Mg3Au (P63/mmc): theory against experiment

Lattice constant c. Measurements give 8.46 Å (diffraction). Calculations give 8.495 Å with DFT (PBEsol), 8.529 Å with DFT (PBE), 4.738 Å with PBE+D3(BJ) and 8.443 Å with DFT (r2SCAN).

Volume. Measurements give 19.72 Å³/atom (diffraction). Calculations give 18.33 Å³/atom with PBE+D3(BJ), 18.85 Å³/atom with WC, 20.51 Å³/atom with SevenNet-l3i5 (machine-learned potential), 20.43 Å³/atom with MACE-MPA-0 (machine-learned potential), 19.86 Å³/atom with DFT (PBEsol), 20.02 Å³/atom with DFT (r2SCAN), 22.72 Å³/atom with EAM (force field), 18.97 Å³/atom with PET-MAD-S 1.6 (machine-learned potential), 20.45 Å³/atom with DFT (PBE), 19.84 Å³/atom with PET-OMAD-S (machine-learned potential) and 20.55 Å³/atom with optB88-vdW.

Lattice constant a. Experiment gives 4.63 Å (DO_18) and 4.64 Å (DO18). Calculations give 5.979 Å with PBE+D3(BJ), 4.706 Å with DFT (PBE), 4.646 Å with DFT (PBEsol) and 4.667 Å with DFT (r2SCAN).